Calculated properties

W2MoTe2SSe3, freestanding sheet, biaxial strain ε∥ = +0.75% by HSE06@PBE (remark: doubtful) => VBM depth below vacuum 5.11 eV
KScHf2O6 (Amm2, orthorhombic), at 10 GPa by r²SCAN (remark: doubtful) => electron band mass 3.14 m₀
VBGe2 (P3m1) by r²SCAN => E_f 0.34 eV per atom
RuVO4 (Cmmm, orthorhombic) by SevenNet-0 (machine-learned potential) (remark: doubtful: it relaxed to a cell whose proportions differ from the given one's by over 8%; without LO-TO splitting) => highest phonon wavenumber at q = 0 (without LO–TO splitting) 619 cm⁻¹
SnSi4Ge5 (I-4), -0.5% uniaxial strain along [001] by AM05 => hole effective mass (harmonic mean over directions) 0.127 m₀
Hf2VN3 (P-3m1, trigonal) by GGA-PBE (remark: doubtful) => E_f -1.45 eV per atom
Sr2HfMnO6 (P4/mmm, tetragonal), (001) biaxial strain, ε = +2.4% by PET-OMat-S (machine-learned potential) (remark: not the ground state) => E(ε) − E(0) 14.41 meV atom⁻¹, mean in-plane normal stress in the tension-positive convention 6.995 GPa
Ga4TeSe2S (Cm, monoclinic), (001) biaxial strain, ε = -2.4% by rev-vdW-DF2 => calculated lowest direct band-gap energy E_dir 0.827 eV
KSbN2O8 (R-3, rhombohedral), (0001) biaxial strain, ε = -3% by GGA-PBE => E(ε) − E(0) 9.820 meV atom⁻¹, mean in-plane normal stress in the tension-positive convention -4.358 GPa
Gd2GeSi (Amm2, orthorhombic), (001) biaxial strain, ε = +1.6% by GGA-PBE => calculated bandgap 0.00 eV
CsVBr3 (P63/mmc), +3% biaxial strain in the (10-10) plane by SevenNet-l3i5 (machine-learned potential) (remark: not the ground state) => E(ε) − E(0) 4.347 meV atom⁻¹, mean in-plane normal stress in the tension-positive convention 0.655 GPa
Al4PAs3 (P-43m, cubic) by r²SCAN => volume 22.2 Å³/atom
Cd2SeTe (P3m1, trigonal) by GGA-PBEsol => bulk modulus B0 46 GPa
Zn2SiO4 (I-42d) by GGA-PBE => lattice constant a 7.123 Å, c-axis length 6.518 Å, theoretical density 4.476 g/cc, average nearest-neighbor distance ⟨dNN⟩ 1.751 Å, shortest bond length from Zn to its first coordination sphere 1.990 Å, maximum distance from Zn to its first-shell neighbors 1.994 Å [experimental value: a = 7.007, c = 6.464 Å (diffraction structure refinement); Zn2SiO4 (willemite, R-3): density 4 g/cm³]
Y2Al3BN6 (P3m1, trigonal) by RPBE (remark: doubtful: it includes the strain energy of another functional's geometry) => E_f -0.96 eV per atom
manganese(II) telluride (MnTe) (P6_3/mmc, hexagonal) by HSEsol => largest local magnetic moment (spin contribution) 4.274 μB [experimental value: ordered moment 4.62 μB (for Mn, at 2 K, by neutron diffraction, on a single crystal)]
HfGeSi2O8 (Cmm2, orthorhombic) by HSE06@PBE => calculated bandgap 4.60 eV
titanium orthosilicate (TiSiO4) (P-6m2, hexagonal) by GGA-PBEsol (remark: doubtful) => electron band mass 6.32 m₀
BAlP2 (R3m, rhombohedral) by GGA-PBE (remark: without LO-TO splitting) => highest phonon wavenumber at q = 0 (without LO–TO splitting) 696 cm⁻¹
Hf2SnO6 (P-3m1, trigonal) by r²SCAN => calculated lowest direct band-gap energy E_dir 3.707 eV
2H-zinc(II) selenide by GGA-PBEsol (remark: doubtful) => static dielectric constant κ 10.0 [experimental value: ZnSe (F-43m): static permittivity 9.25 (296 K, below 20 Hz, capacitance)]
WMoSe4 (P-6m2, hexagonal) by SCAN => hole effective mass (harmonic mean over directions) 0.908 m₀
vanadium monocarbide (VC) (P-6m2, hexagonal), (0001) biaxial strain, ε∥ = +2%, ε⊥ = 0 by DFT-LDA (remark: doubtful) => E(ε) − E(0) 14.23 meV atom⁻¹, mean in-plane normal stress in the tension-positive convention 12.61 GPa
TaMo3N4 (P-3m1, trigonal) by GGA-PBE => density of states within about 0.2 eV of the Fermi energy 0.369 states/eV per atom